1. monoclinic Cd4 Pb1 Se3 Te2 (space group Cm, no. 8): mBEEF calculated Eg^dir 1.874 eV
2. tetragonal As1 Ga1 O1 Si1 (space group P4/nmm, no. 129): PBEsol D(E) averaged from about 0.2 eV below to about 0.2 eV above EF 0.296 states/eV per atom
3. tetragonal Ag1 B1 S2 (space group I-42d, no. 122): PBEsol (remark: without LO-TO splitting) maximum zone-center phonon frequency (no LO-TO splitting) 650 cm-1
4. rhombohedral B5 P3 Sb2 (space group R3m, no. 160), ε_biax = +3% in the (0001) plane, all other strains zero: PBEsol calculated Eg^dir 0.791 eV
5. triclinic Br1 Cl5 Lu1 Rb3 (space group P1, no. 1): r2SCAN cell volume per atom 35 Å3/atom
6. RbMgAgTe2 (space group I-4m2): PBEsol (remark: doubtful: two programs disagree under PBEsol) harmonic average of the effective mass of holes over crystal directions 0.881 m_e
7. orthorhombic B4 Sc1 Ti1 (space group Immm, no. 71): SevenNet-l3i5 (machine-learned potential) cell volume per atom 9 Å3/atom
8. TeO3 (space group R-3c), -3% biaxial strain in the (0001) plane: r2SCAN theoretical density 6.622 g/cc [experiment: unstrained TeO3 (R-3c): density = 5.08 g/cm³ (288 to 298 K)]
9. hexagonal Ir2 Ni1 Ti3 Zn3 (space group P-62m, no. 189): MACE-MPA-0 (machine-learned potential) c44 47.66 GPa, Poisson's ratio (Voigt–Reuss–Hill average) 0.348, isotropic aggregate VP 4.227 km s⁻¹, transverse acoustic velocity vT in polycrystalline form 2.042 km s⁻¹, θD from the mean sound velocity 279.5 K
10. orthorhombic Au1 Ir1 Pt1 Zr1 (space group Pmmm, no. 47): LDA D(E) averaged from about 0.2 eV below to about 0.2 eV above EF 0.115 states/eV per atom
11. tetragonal Ba2 F2 O1 Se2 Zn2 (space group I4/mmm, no. 139): r2SCAN lowest zone-centre optic mode frequency (negative when imaginary) 35.38 cm-1
12. rhombohedral C3H12GaN (space group R3m, no. 160): r2SCAN+D3(BJ) (remark: doubtful: two programs disagree under rVV10) lowest zone-centre optic mode frequency (negative when imaginary) -34.84 cm-1
13. orthorhombic Hf1 O8 Ti1 W2 (space group Imm2, no. 44): SevenNet-0 (machine-learned potential) (remark: without LO-TO splitting) maximum zone-center phonon frequency (no LO-TO splitting) 646 cm-1
14. monoclinic Ba1 Cd2 K2 O4 (space group C2/m, no. 12): r2SCAN electron band mass 0.48 m_e
15. rhombohedral Ge1 Sb2 Se2 Te2 (space group R-3m, no. 166), (10-10) in-plane biaxial strain of -1%: PBEsol (remark: without LO-TO splitting) maximum zone-center phonon frequency (no LO-TO splitting) 175 cm-1
16. tetragonal Mn2 Pt1 W1 (space group P4/mmm, no. 123), -0.8% uniaxial strain parallel to [110]: PET-OMat-S (machine-learned potential) cell volume per atom 14 Å3/atom
17. Mg2AlGa3O8 (space group R-3m): HSE06 electron band mass 0.32 m_e
18. monoclinic Ge1 Na2 Pb1 Se4 (space group Cm, no. 8): B1WC calculated energy gap 2.3 eV
19. rhombohedral Hg1 O3 Sr2 (space group R-3m, no. 166): mTASK electron band mass 1.26 m_e
20. RbNaMg2Sb2 (space group P4mm), on the lattice of RbNaMg2As2: TPSS calculated energy gap 0.9 eV
21. tetragonal Al1 Ga1 N2 (space group P-4m2, no. 115), 3/3 SL: PET-OMat-S (machine-learned potential) orientation-averaged phonon thermal conductivity at 300 K 89.16 W/(m K), basal-plane (⊥ c) lattice thermal conductivity at T = 300 K 106.7 W/(m K), phonon thermal conductivity along the c-axis at 300 K 54.14 W/(m K), mean phonon thermal conductivity κph at 300 K, excluding phonon-isotope scattering 96.76 W/(m K)
22. hexagonal In1 La2 N1 (space group P63/mmc, no. 194): AM05 (remark: doubtful: it includes the strain energy of another functional's geometry) formation energy per atom -0.8 eV atom⁻¹
23. trigonal BaSi2 (space group P-3m1), -2.4% uniaxial strain along [11-20]: rMS-RPBEl cell volume per atom 25 Å3/atom [experiment: unstrained BaSi2 (P-3m1): volume = 25.20 Å³/atom (diffraction)]
24. monoclinic Al2 As3 In2 P1 (space group Cm, no. 8): N12-SX calculated energy gap 1.6 eV
25. monoclinic Be2 Mg1 Se3 (space group Cc, no. 9): r2SCAN formation energy per atom -1.1 eV atom⁻¹
26. orthorhombic S1 Se2 Te1 Zn4 (space group Pmm2, no. 25): r2SCAN+D3(BJ)-ATM max. Γ phonon freq. (computed cell) 305.4 cm-1
27. monoclinic Al2 Au2 S1 Se3 (space group Pm, no. 6): DSH calculated energy gap 3.0 eV
28. monoclinic S1 Sb6 Se2 Zn3 (space group Cm, no. 8): r2SCAN+D3(BJ) formation energy per atom -0.3 eV atom⁻¹
29. hexagonal Al3 Ni2 (space group P63/mmc, no. 194), with the lattice vectors of Ni2Si3: HSE06 calculated energy gap 0.0 eV
30. tetragonal Ag1 Ca2 Ga1 Se4 (space group I-42m, no. 121): PET-OMat-S+D3(BJ) (machine-learned potential) lowest zone-centre optic mode frequency (negative when imaginary) 30.90 cm-1
31. tetragonal Mo4 W5 (space group I4/mmm, no. 139), P = 2.5 GPa: r2SCAN calculated energy gap 0.0 eV
32. tetragonal Ba2 Na1 Sr1 (space group P4mm, no. 99): PBEsol incompressibility 9 GPa